MACE-MPA-0 (machine-learned potential) run on CV₂ (P-3m1, no. 164), +1.5% biaxial strain parallel to (0001) finished: lowest zone-center optical phonon frequency (negative if imaginary) = 190.7 cm^-1
PBE run on magnesium telluride (P6₄22, no. 181) finished: computed direct band gap = 1.621 eV; vs lab value: MgTe (zincblende, F-43m): band gap = 3.4 eV (direct, low temperature)
rVV10 run on α-tin monosulfide (Pnma, no. 62), under biaxial strain of +2.4% in the (100) plane, other dimensions fixed finished: average nearest-neighbor distance = 2.684 angstrom, shortest center-to-vertex distance in the Sn coordination polyhedron = 2.684 angstrom, longest Sn bond length in the first coordination shell = 2.728 angstrom
LDA run on rhombohedral CsGeBr3 (R3m) finished: conduction-band effective mass = 0.08 m0
PET-OMAD-S (machine-learned potential) run on Nb₃Mg (Fm-3m, no. 225) finished: volume per atom = 17.8 Å³/atom
PBEsol run on YIr (Pm-3m), on the lattice of LuIr (remark: doubtful: differences from other cells or methods may come from unequal k-meshes, smearings or other settings) finished: elastic modulus C11 = 144.4 GPa, elastic modulus C12 = 208.1 GPa
r²SCAN run on calcium metasilicate (Pm-3m, no. 221), in the unit cell of PbSiO₃ finished: B0 = 144 GPa; vs lab value: unstrained CaSiO3 (perovskite, Pm-3m): bulk modulus = 246 GPa (third-order Birch-Murnaghan fit, X-ray diffraction compression)
PBE run on AlCo₂Ti (P4/mmm, no. 123) (remark: doubtful: it includes the strain energy of another functional's geometry) finished: formation energy from the elements = -0.52 eV per atom; vs lab value: AlCo2Ti (Fm-3m): formation enthalpy = -220 kJ/mol (powder, 298 K, high-temperature direct synthesis calorimetry)
MEAM (force field) run on Co₄Fe₉Mn₃ (Pmmm, no. 47), uniaxial strain ε = +1.5% along [001] finished: E_strained − E_unstrained = 0.826 meV/atom, longitudinal stress in uniaxial tension (+) or compression (−) = 1.470 GPa
r²SCAN+rVV10 run on alpha-boron suboxide, uniaxial strain ε = -1.6% along [1-100] finished: volume per atom = 7.2 Å³/atom; vs lab value: unstrained B6O (R-3m): volume = 7.37 Å³/atom (diffraction)
r²SCAN run on GaHgRe₂ (P4/mmm, no. 123) finished: formation energy from the elements = 0.71 eV per atom
SevenNet-l3i5 (machine-learned potential) run on Cu4In3AlO8 (C2/m), -1.5% biaxial strain in the (001) plane finished: volume per atom = 13.0 Å³/atom
PBEsol run on gallium nitride finished: Voigt–Reuss–Hill shear modulus = 106.9 GPa, aggregate Young's modulus Y (VRH) = 270.7 GPa, elastic modulus C11 = 350.3 GPa, elastic modulus C12 = 134.9 GPa, elastic modulus C13 = 95.15 GPa; vs lab value: shear modulus = 118 GPa, Young's modulus = 308 GPa (single crystal), C11 = 377 GPa (hexagonal, single crystal), C12 = 145 GPa (single crystal, 300 K), C13 = 106 GPa (wurtzite)
GW (G0W0 from PBE) run on Al3P2As (P3m1) finished: computed band gap Eg = 2.01 eV
PBE run on Ni₉PtFeMn (P3m1, no. 156), -2.4% biaxial strain parallel to (0001) finished: density of electronic states g(E) within roughly 0.4 eV on either side of the Fermi level = 1.079 states/eV per atom, spin polarization near EF = -34.09 %, maximum local spin moment = 3.171 μ_B
PBEsol run on HfTiO4 (C2/m), -3% uniaxial strain along [010] finished: volume per atom = 12.6 Å³/atom
PBE0@PBE run on SnMgO₂ (P4mm, no. 99) finished: computed direct band gap = 3.459 eV
PBE+U run on VCuLiF₆ (P321, no. 150) finished: cell length a = 8.731 angstrom, unit cell dimension c = 4.580 angstrom
PET-OMat-S (machine-learned potential) run on Nb₂CSi (R-3m, no. 166) finished: volume per atom = 14.4 Å³/atom
PBE run on auric oxide (Fdd2, no. 43) (remark: doubtful: it includes the strain energy of another functional's geometry) finished: formation energy from the elements = -0.09 eV per atom; vs lab value: formation enthalpy = -13 kJ/mol
PBEsol run on Al₄Ni₃ (C2/m, no. 12), +1.2% biaxial strain parallel to (100) finished: density of electronic states g(E) within roughly 0.2 eV on either side of the Fermi level = 0.497 states/eV per atom, E_strained − E_unstrained = 1.160 meV/atom, mean in-plane normal stress in the tension-positive convention = 1.262 GPa
PW91 run on SrCaTi2O6 (P4mm), on the lattice of SrPbTi2O6 finished: directional harmonic mean hole mass ⟨1/mh*⟩⁻¹ = 1.462 m0
HSE06@PBE run on SnGeSi4N8 (Pm), -1.5% uniaxial strain along [001] finished: computed direct band gap = 4.288 eV
MACE-MPA-0+D3(BJ) (machine-learned potential) run on AgCs₃O (P6₃/mmc, no. 194), -1% biaxial strain parallel to (10-10) finished: volume per atom = 37.3 Å³/atom
CHGNet 0.3.0 (machine-learned potential) run on cubic Laves phase Ru₂Th, under biaxial strain of +2% in the (001) plane, other dimensions fixed (remark: without LO-TO splitting) finished: highest Γ-point phonon frequency = 43 cm^-1
SevenNet-l3i5 (machine-learned potential) run on WGaAl₅O₁₂ (P1, no. 1) finished: volume per atom = 9.5 Å³/atom
LDA run on PdIn2Si2 (P-3m1) finished: density of electronic states g(E) within roughly 0.2 eV on either side of the Fermi level = 0.342 states/eV per atom
PBE+D3 run on rhombohedral Sb (R-3m), +2.4% biaxial strain in the (0001) plane finished: volume per atom = 32.2 Å³/atom; vs lab value: unstrained Sb (R-3m): volume = 30.20 Å³/atom (diffraction)
r²SCAN run on CaSrC₂O₆ (Pmc2₁, no. 26), under biaxial strain of +2.25% in the (001) plane, other dimensions fixed finished: computed band gap Eg = 5.35 eV
SevenNet-0 (machine-learned potential) run on SnAlPr (I4₁md, no. 109) finished: volume per atom = 26.3 Å³/atom
PET-OMAD-S (machine-learned potential) run on Au8S (Immm), started as Imm2 finished: formation energy from the elements = 0.25 eV per atom
PBE run on VNbC2 (P-6m2) finished: volume per atom = 12.0 Å³/atom